{"compound": "germanium dioxide", "space_group": "No. 162", "method": "r²SCAN", "average volume per atom [Å³ per atom]": 9, "experimental value": "GeO2 (P42/mnm): volume = 9.26 Å³/atom (diffraction)"}
{"compound": "4H-silicon carbide(0001) surface", "space_group": "No. 186", "method": "r²SCAN", "remark": "may be polar", "E_surf [J m-2]": 4.3, "experimental value": "SiC (hexagonal, P63mc): mean surface energy = 3 J/m²"}
{"compound": "ThPtSn", "space_group": "F-43m", "method": "r²SCAN", "shear modulus G [GPa]": 46, "modulus of elasticity [GPa]": 122}
{"compound": "MoRu6Al5", "space_group": "Immm", "method": "r²SCAN", "r2SCAN electron-phonon resistivity at 300 K in the lowest-resistivity direction, including any SOC correction [μΩ cm]": 11.87}
{"compound": "barium arsenate", "space_group": "No. 166", "method": "HSE06", "calculated direct band gap [eV]": 6.54, "D_calc [g/cc]": 5.55, "energy relative to competing phases [meV atom⁻¹]": -152, "experimental value": "density = 5.6 g/cm³ (trigonal)"}
{"compound": "KNaNbOF5", "space_group": "Pna21", "method": "r²SCAN", "magnetic moment per atom [μ_B/atom]": 0.0}
{"compound": "HfVP", "space_group": "Pnma", "system": "spin-orbit: if heavy", "method": "Ziman's formula (on r²SCAN's electron-phonon coupling, with PBEsol's spin-orbit correction)", "d ln ρ_e-ph/dT at T = 300 K (r2SCAN, SOC-corrected where applicable) [% per K]": 0.399}
{"compound": "gamma-yttrium disilicate", "method": "r²SCAN", "calculated band gap [eV]": 5.6}